AsBO3 (R3) by r²SCAN -> volume 32.0 Å³ per atom
szmikite (MnSO4·H2O) by r2SCAN+U -> volume 10.7 Å³ per atom; vs lab value: volume 10.59 Å³/atom (diffraction)
Dy2O4Sr (Pnma) by HSE06 -> volume 14.6 Å³ per atom
Ga9Pt2Y3 (Immm) by r²SCAN -> volume 18.3 Å³ per atom
AuBrSe (P21/m) by HSE06+D3 -> volume 24.2 Å³ per atom; vs lab value: AuBrSe (Pnma): volume 25.44 Å³/atom (diffraction)
CdGeY (P-62m) by PBE -> volume 22.6 Å³ per atom
Cl6CrCs2Sn (C2/c) by r2SCAN+U+rVV10 -> volume 31.3 Å³ per atom
Ag3AlLiTm (R3m) by r²SCAN -> volume 18.9 Å³ per atom
lithium iron sulfide (Li2FeS2) (Pc) by r²SCAN -> volume 17.4 Å³ per atom
CoO5PZn (C2/c) by r2SCAN+U -> volume 10.9 Å³ per atom
BaGe4Ir4 (I4/m) by r²SCAN -> volume 19.1 Å³ per atom
F3ITh (P-6m2) by r²SCAN -> volume 21.7 Å³ per atom
O4RhSb (I41md) by r2SCAN+rVV10 -> volume 11.1 Å³ per atom
GdNa3O3 (P-31m) by r²SCAN -> volume 14.6 Å³ per atom
Br6Se8Tl2Zr5 (P-3) by r2SCAN+rVV10 -> volume 28.7 Å³ per atom
BrCl2Li3 (P-3m1) by HSE06 -> volume 18.0 Å³ per atom
Li2Ni7Si3 (I4/mmm) by r²SCAN -> volume 10.3 Å³ per atom
AsMnTl (I4/mmm) by r²SCAN -> volume 27.5 Å³ per atom
SbTeV2 (Pmm2) by PBEsol -> volume 20.2 Å³ per atom
FSSb (Cc) by r2SCAN+D4 -> volume 21.0 Å³ per atom
AlCsF6V (Imma) by PBE -> volume 15.5 Å³ per atom
AsClHfO4 (C2/c) by r²SCAN -> volume 17.1 Å³ per atom
ILaSn (P-3m1) by r2SCAN+rVV10 -> volume 37.1 Å³ per atom
K2LiNi3O8 (R-3m) by r²SCAN -> volume 12.1 Å³ per atom